Simulation summary

DFT-HSE06 gives Au2AgGa in #139 (remark: without LO-TO splitting) a highest phonon wavenumber at q = 0 (without LO–TO splitting) of 153 cm^-1.
DFT-r2SCAN gives Cs2SiCl5Br in #107 (lattice fixed to that of Cs2GeCl5Br) (remark: without LO-TO splitting) a highest phonon wavenumber at q = 0 (without LO–TO splitting) of 399 cm^-1.
LDA+SOC predicts that LiIn2AsTe2 in I-4m2 (remark: without LO-TO splitting) has a highest phonon wavenumber at q = 0 (without LO–TO splitting) of 355 cm^-1.
PET-MAD-S 1.6 (machine-learned potential) predicts that K2GeBr4 in #12 (remark: without LO-TO splitting) has a highest phonon wavenumber at q = 0 (without LO–TO splitting) of 176 cm^-1.
GFN1-xTB (tight binding) gives PbGe7 in #25 (remark: without LO-TO splitting) a highest phonon wavenumber at q = 0 (without LO–TO splitting) of 224 cm^-1.
MACE-MPA-0 (machine-learned potential) gives cadmium germanium phosphide chalcopyrite (-2% biaxial strain parallel to (110)) (remark: without LO-TO splitting) a highest phonon wavenumber at q = 0 (without LO–TO splitting) of 339 cm^-1.
DFT-r2SCAN gives K2PtS2 in Cmc21 (at 2 GPa) (remark: without LO-TO splitting) a highest phonon wavenumber at q = 0 (without LO–TO splitting) of 363 cm^-1.
PET-MAD-S 1.6 (machine-learned potential) gives GaAl2PAs2 in #119 (remark: without LO-TO splitting) a highest phonon wavenumber at q = 0 (without LO–TO splitting) of 413 cm^-1.
DFT-PBEsol predicts that tantalum pentoxide in #65 (under +4.5% shear between [001] and [100]) (remark: without LO-TO splitting) has a highest phonon wavenumber at q = 0 (without LO–TO splitting) of 855 cm^-1.
HISS gives CdIr2Sn2 in #164 (remark: without LO-TO splitting) a highest phonon wavenumber at q = 0 (without LO–TO splitting) of 204 cm^-1.
PET-MAD-S 1.6 (machine-learned potential) gives Sr2CdSb2 in Cmc21 (-0.5% uniaxial strain along [001]) (remark: without LO-TO splitting) a highest phonon wavenumber at q = 0 (without LO–TO splitting) of 161 cm^-1.
DFT-HSE06 predicts that Zn3SnS4 in #123 (remark: without LO-TO splitting) has a highest phonon wavenumber at q = 0 (without LO–TO splitting) of 303 cm^-1.
DFT-PBEsol predicts that Sc3Os3Ge2Si in #189 (remark: without LO-TO splitting) has a highest phonon wavenumber at q = 0 (without LO–TO splitting) of 446 cm^-1.
PET-MAD-S 1.6 (machine-learned potential) predicts that Sr2OPo in #129 (remark: without LO-TO splitting) has a highest phonon wavenumber at q = 0 (without LO–TO splitting) of 392 cm^-1.
HSE06+D3(BJ) gives AsOF in #33 (remark: without LO-TO splitting) a highest phonon wavenumber at q = 0 (without LO–TO splitting) of 834 cm^-1.
In the lab, ZnO (P63mc) shows a highest zone-centre phonon of 552 cm⁻¹ (the silent B1 mode, at 10 K, by inelastic neutron scattering, on a single crystal). DFT-r2SCAN gives zinc oxide (-2% biaxial strain parallel to (10-10)) (remark: without LO-TO splitting) a highest phonon wavenumber at q = 0 (without LO–TO splitting) of 550 cm^-1.